Computed values

At the GGA-PBE level, 2H-SiC in #186 ((10-10)-plane biaxial strain: +4.5%) shows a V/N of 11.3 A^3/atom. In experiments on unstrained SiC (P63mc), the volume is 10.34 Å³/atom (diffraction).
According to rigid-ion Morse (force field), beta-cristobalite SiO2 in #122 (remark: doubtful) has a V/N of 17.0 A^3/atom. Measurements on SiO2 (P3221) find a volume of 12.58 Å³/atom (298 K, diffraction).